Computed values

When hexagonal WSe2 (space group P-6m2, no. 187) (sheared by +1.8% between the [11-20] and [1-100] axes) is calculated with GFN1-xTB (tight binding), the calculated min. direct gap is 1.990 eV. Experimentally, unstrained WSe2 (P63/mmc) has a smallest direct gap of 1.69 eV (0 K, reflectance of the A exciton).